Computed values

hybrid DFT (HSE06) run on trigonal InGeO3 (P-31m) finished: calculated band gap Eg = 2.75 eV
DFT (PBEsol) run on trigonal Ge3Si2C (11-20) (P3m1), 7.3 Å thick film finished: calculated band gap Eg = 0.00 eV
r2SCAN+rVV10 run on monoclinic Ge2TeSe (P2/m) finished: calculated band gap Eg = 0.00 eV
HSEsol run on hexagonal CaCu2Ge (10-10) (P6_3/mmc), 7.1 Å thick film finished: calculated band gap Eg = 0.00 eV
hybrid DFT (HSE06) run on cubic Nb3Rh (1 1 0) (Fm-3m), 6.8 Å thick film finished: calculated band gap Eg = 0.00 eV [expt.: bulk Nb3Rh (A15, Pm-3n): band gap = 0 eV (a metal, no gap)]
hybrid DFT (HSE06) run on MgHgS2, slab cut parallel to the (010) plane, approximately 9 Å thick, indexed in the ordered unit cell, with Cd on the outermost Hg sites finished: calculated band gap Eg = 2.36 eV
DFT (r2SCAN) run on tetragonal BaNi2SnSb (1 0 0) (P4/nmm), 6.8 Å thick film finished: calculated band gap Eg = 0.00 eV
r2SCAN+SOC run on monoclinic VMo4 (1 0 0) (C2/m), 12.6 Å thick film finished: calculated band gap Eg = 0.00 eV
HSE12s run on rhombohedral BeZn4S3Te2 (11-20) (R3m), 5.9 Å thick film finished: calculated band gap Eg = 2.50 eV
hybrid DFT (HSE06) run on HfCo6Si6 (P6/mmm) finished: calculated band gap Eg = 0.00 eV
DFT (PBEsol) run on monoclinic NaAlSe2 (0 1 0) (C2/c), 8.8 Å thick film finished: calculated band gap Eg = 2.78 eV
r2SCAN+D3(BJ)-ATM run on orthorhombic Bi2SSe2 (0 1 0) (Pnma), 6.1 Å thick film finished: calculated band gap Eg = 1.69 eV
hybrid DFT (HSE06) run on Na3LiAu4Br8 (R-3m) finished: calculated band gap Eg = 4.06 eV
hybrid DFT (HSE06) run on monoclinic NbMo4CuAl2 (Pm) finished: calculated band gap Eg = 0.00 eV
sX-LDA run on trigonal Hf3S2SeTe3 (P31m), 2D form, 2 monolayers (remark: doubtful: the gap is so narrow that the bands may be crossed or inverted) finished: calculated band gap Eg = 0.08 eV
HSE03 run on rhombohedral Sb2SSe2 (R3m), 2D form, 1-layer finished: calculated band gap Eg = 1.00 eV [expt.: Sb2SSe2 (alloy, Pnma): band gap = 1.25 eV (nanostructure, optical absorption)]
PBEsol+DMFT run on monoclinic HfVO4 (0 0 1) (P2_1/c), 14.6 Å thick film finished: calculated band gap Eg = 0.83 eV
hybrid DFT (HSE06) run on monoclinic AuSbTe (C2/m) (remark: doubtful: it relaxed to a cell whose proportions differ from the given one's by over 8%) finished: calculated band gap Eg = 0.00 eV
r2SCAN+rVV10 run on PtNi3 (I4/mmm), (100) surface, 7.2 Å film finished: calculated band gap Eg = 0.00 eV
DFT (LDA) run on triclinic Ag2CdSnS2Se2 (P1) finished: calculated band gap Eg = 0.00 eV
r2SCAN+D3(BJ) run on tetragonal TiVGe (0 0 1) (P4/nmm), 21.0 Å thick film finished: calculated band gap Eg = 0.00 eV
HISS run on trigonal IrCo3Ni2 (11-20) (P3m1), 3.8 Å thick film finished: calculated band gap Eg = 0.00 eV
hybrid DFT (HSE06) run on monoclinic TiRuO3 (0 0 1) (P2_1/m), 13.4 Å thick film finished: calculated band gap Eg = 2.03 eV
DFT (r2SCAN) run on CaRuB (P4/nmm), (100) surface, 9.9 Å film finished: calculated band gap Eg = 0.00 eV